First-principles data

According to DFT (r2SCAN), AlTaO4 (aluminum tantalate) (#109) has an a-axis lattice constant of 6.470 Å and a cell length c of 5.920 Å.
According to DFT-PBE, CaS (calcium sulfide) (#166) (under +1.2% of biaxial strain in the (111) plane) has an a-axis lattice constant of 4.086 Å and a cell length c of 9.828 Å.
At the rev-vdW-DF2 level, vanadium at the niobium position in NbSnS4 (#156) (1 in 4) shows an a-axis lattice constant of 3.528 Å, a cell length c of 11.78 Å, an average distance from the dopant site to its 6 nearest neighbors of 2.461 Å and an atomic volume change ΔΩ/Ω_0 of -0.250 %.
According to DFT-PBEsol, selenium at the arsenic position (site 1 of 4) in ordered InP0.2As0.8 (#8) (1 in 12) has an a-axis lattice constant of 7.480 Å, a unit cell dimension b of 4.316 Å, a cell length c of 17.52 Å, an average distance from the dopant site to its 4 nearest neighbors of 2.741 Å and an atomic volume change ΔΩ/Ω_0 of 1.041 %.
According to DFT (r2SCAN), Na3As-type sodium antimonide has an a-axis lattice constant of 5.319 Å, a cell length c of 9.477 Å, a crystal density of 2.728 g/cm3, a mean nearest-neighbour (NN) spacing of 3.111 Å and an average distance between Na and its 9 nearest neighbours of 3.368 Å. As measured, Na3Sb (P63/mmc) has a = 5.355, c = 9.496 Å (Na3As type) and a density of 2.68 g/cm³ (hexagonal, calculated from X-ray cell).
At the DFT-PBEsol level, lead at the calcium position in Ca2NiH4 (#65) (1 in 8) shows an a-axis lattice constant of 6.971 Å, a unit cell dimension b of 6.911 Å, a cell length c of 7.027 Å, an average distance from the dopant site to its 8 nearest neighbors of 2.769 Å and an atomic volume change ΔΩ/Ω_0 of 1.240 %.
According to DFT-PBEsol, NbFeCoSi (#216) has an a-axis lattice constant of 5.811 Å, a crystal density of 7.981 g/cm3, a mean nearest-neighbour (NN) spacing of 2.516 Å and a minimum atomic pair distance r_min of 2.516 Å.
At the DFT-PBEsol level, ordered W0.25Mo0.75 (#166) shows an a-axis lattice constant of 8.871 Å and a cell length c of 2.720 Å.
According to DFT-PBEsol, CuMnSb (I-4m2) has an a-axis lattice constant of 4.239 Å and a cell length c of 5.951 Å.
According to DFT-PBE, Sb substituting for Ge (site 2 of 3) in Ge3Si3N8 (Cc) (1 in 6) has an a-axis lattice constant of 8.131 Å, a unit cell dimension b of 14.18 Å, a cell length c of 5.819 Å, an average distance from the dopant site to its 4 nearest neighbors of 2.058 Å and an atomic volume change ΔΩ/Ω_0 of 2.861 %.
At the DFT-PBEsol level, Ta3Pb (#223) shows an a-axis lattice constant of 5.310 Å.
According to DFT-PBE, arsenic at the tellurium position in MgTe (magnesium telluride) (#36) (under +1.5% of biaxial strain in the (10-10) plane, 1 in 16) has an a-axis lattice constant of 4.676 Å, a unit cell dimension b of 7.751 Å, a cell length c of 7.612 Å, an average distance from the dopant site to its 4 nearest neighbors of 2.665 Å and an atomic volume change ΔΩ/Ω_0 of -1.451 %.
According to DFT-PBEsol, InGaAlP3 (Imm2) has an a-axis lattice constant of 3.947 Å, a unit cell dimension b of 3.955 Å and a cell length c of 16.82 Å.
According to DFT (r2SCAN), SnGeSi (#156) has an a-axis lattice constant of 4.164 Å and a cell length c of 10.26 Å.
At the DFT (r2SCAN) level, Cr substituting for Sn in ilmenite-type MnSnO3 (R-3) (1 in 8) shows an a-axis lattice constant of 5.317 Å, a cell length c of 14.38 Å, an average distance from the dopant site to its 6 nearest neighbors of 2.004 Å and an atomic volume change ΔΩ/Ω_0 of -2.369 %.
At the DFT-PBE level, cadmium at the indium position in chalcopyrite copper indium diselenide (#122) (1 in 8) shows an a-axis lattice constant of 5.849 Å, a cell length c of 11.86 Å, an average distance from the dopant site to its 4 nearest neighbors of 2.670 Å and an atomic volume change ΔΩ/Ω_0 of -0.332 %.
At the DFT-PBEsol level, Ti4AlSi3 (#139) shows an a-axis lattice constant of 5.455 Å and a cell length c of 7.736 Å.
At the DFT-PBEsol level, Ag2CuIn (#156) shows an a-axis lattice constant of 2.948 Å, a cell length c of 8.981 Å, a crystal density of 9.680 g/cm3, a mean nearest-neighbour (NN) spacing of 2.739 Å and a minimum atomic pair distance r_min of 2.664 Å.
According to DFT-PBE, Ba2SrSn3O9 (#164) has an a-axis lattice constant of 5.890 Å and a cell length c of 7.205 Å.
At the DFT (r2SCAN) level, phosphorus at the arsenic position in ThCr2Si2-type BaRh2As2 (#139) (1 in 10) shows an a-axis lattice constant of 4.043 Å, a cell length c of 13.00 Å, an average distance from the dopant site to its 4 nearest neighbors of 2.318 Å and an atomic volume change ΔΩ/Ω_0 of -0.762 %.
According to DFT (r2SCAN), aluminum at the cadmium position in CsYCdSe3 (#63) (16.7% Al) has an a-axis lattice constant of 4.261 Å, a unit cell dimension b of 16.15 Å, a cell length c of 11.16 Å, an average distance from the dopant site to its 4 nearest neighbors of 2.396 Å and an atomic volume change ΔΩ/Ω_0 of -0.329 %.
At the DFT-PBE level, Na2MnCl4 (#55) shows an a-axis lattice constant of 6.967 Å, a unit cell dimension b of 12.05 Å, a cell length c of 3.872 Å, a crystal density of 2.480 g/cm3, a mean nearest-neighbour (NN) spacing of 2.621 Å and a minimum atomic pair distance r_min of 2.498 Å. In experiments on Na2MnCl4 (Pbam), a = 6.93, b = 11.86, c = 3.86 Å (diffraction, on the paper's own axes) and the density is 2.53 g/cm³ (Sr2PbO4 type, single crystal, flotation in toluene).
At the DFT (r2SCAN) level, antimony at the silicon position (site 7 of 8) in ordered Si0.5Ge0.5 (#4) (1 in 16) shows an a-axis lattice constant of 11.16 Å, a unit cell dimension b of 5.578 Å, a cell length c of 11.16 Å, an average distance from the dopant site to its 4 nearest neighbors of 2.611 Å and an atomic volume change ΔΩ/Ω_0 of 1.682 %.
According to DFT-PBE, cubic antiperovskite Ca3SnO has an a-axis lattice constant of 4.848 Å. In experiments on it, a = 4.834 Å (antiperovskite).
At the DFT-PBEsol level, a (110)-oriented film of RuNiAl2 (about 10 Å thick) shows an a-axis lattice constant of 4.202 Å, a unit cell dimension b of 5.675 Å, a mean nearest-neighbour (NN) spacing of 2.487 Å and a height difference Δz between the highest and lowest atoms of 8.425 Å.
According to DFT-PBEsol, zinc at the silver position (site 3 of 4) in AgAl (#6) (under +1.5% of biaxial strain in the (001) plane, 25% Zn) has an a-axis lattice constant of 5.663 Å, a unit cell dimension b of 2.981 Å, a cell length c of 7.828 Å, an average distance from the dopant site to its 12 nearest neighbors of 2.840 Å and an atomic volume change ΔΩ/Ω_0 of 0.173 %.
According to DFT-PBEsol, ordered Zr0.5Ti0.5Cu (#8) has an a-axis lattice constant of 6.194 Å, a unit cell dimension b of 8.188 Å and a cell length c of 4.955 Å.
According to DFT-PBEsol, HfTi2NiSi4 (#6) has an a-axis lattice constant of 4.943 Å, a unit cell dimension b of 3.736 Å, a cell length c of 6.515 Å and a lattice parameter β (conventional cell) of 100.6 degrees.
According to DFT-PBEsol, rutile chromium dioxide (#136) has an a-axis lattice constant of 4.387 Å, a cell length c of 2.890 Å, a crystal density of 5.015 g/cm3, a mean nearest-neighbour (NN) spacing of 1.882 Å and a minimum atomic pair distance r_min of 1.882 Å. Experiment gives it a = 4.419, c = 2.915 Å (rutile) and a density of 4.89 g/cm³ (tetragonal, 298 K).
According to PBE+D3(BJ), titanium at the antimony position in tetradymite-type Sb2SeTe2 (12.5% Ti) has an a-axis lattice constant of 4.181 Å, a cell length c of 28.97 Å, an average distance from the dopant site to its 6 nearest neighbors of 2.743 Å and an atomic volume change ΔΩ/Ω_0 of -1.655 %.
At the DFT-PBEsol level, In2GaAl2As5 (#160) shows an a-axis lattice constant of 4.128 Å, a cell length c of 50.71 Å, a crystal density of 4.846 g/cm3, a mean nearest-neighbour (NN) spacing of 2.500 Å and a minimum atomic pair distance r_min of 2.447 Å.
At the DFT (r2SCAN) level, SnSi2CGe2 (#156) shows an a-axis lattice constant of 3.800 Å and a cell length c of 9.339 Å.